Calculated properties

TlRbO (space group #129) / GGA-PBEsol (remark: without LO-TO splitting) / highest-frequency Γ mode without LO–TO splitting: 542 cm-1
α-WSi<sub>2</sub>, biaxial ε<sub>∥</sub> = -3.6%, (001) plane / PET-MAD-S 1.6 (machine-learned potential) (remark: without LO-TO splitting) / highest-frequency Γ mode without LO–TO splitting: 467 cm-1 [experimental value: WSi2 (I4/mmm): highest zone-centre phonon 450 cm⁻¹ (film, Raman scattering)]
Hg<sub>6</sub>TiMg (space group #187) / PET-OMat-S (machine-learned potential) (remark: without LO-TO splitting) / highest-frequency Γ mode without LO–TO splitting: 181 cm-1
Cu3Au-type Ir<sub>3</sub>Pa / r²SCAN (remark: without LO-TO splitting) / highest-frequency Γ mode without LO–TO splitting: 166 cm-1
CsCl-type AlRu, biaxial ε<sub>∥</sub> = +1.2%, (001) plane / MACE-MPA-0 (machine-learned potential) (remark: without LO-TO splitting) / highest-frequency Γ mode without LO–TO splitting: 276 cm-1
ZrHfO<sub>4</sub> (space group #119) / r²SCAN (remark: without LO-TO splitting) / highest-frequency Γ mode without LO–TO splitting: 637 cm-1
rocksalt TiN / GGA-PBE (remark: without LO-TO splitting) / highest-frequency Γ mode without LO–TO splitting: 505 cm-1
Sr<sub>2</sub>H<sub>3</sub>I (space group #164), -2% [1-100] uniaxial strain / GGA-PBE (remark: without LO-TO splitting) / highest-frequency Γ mode without LO–TO splitting: 950 cm-1